Computed values

WC gives SnHgCu2S4 in I-42m a volume of 21.2 Å³/atom. Vashishta (force field) predicts that SiO2 in P6222 has a volume of 13.3 Å³/atom. In experiments on it, the volume is 13.23 Å³/atom (diffraction). PET-OMat-S (machine-learned potential) gives ordered Ga0.5Al0.5P0.5Sb0.5 in P3m1 a volume of 25.1 Å³/atom. r2SCAN meta-GGA predicts that Ta5NbN6 in Cm (+1% biaxial strain in the (010) plane) has a volume of 11.6 Å³/atom.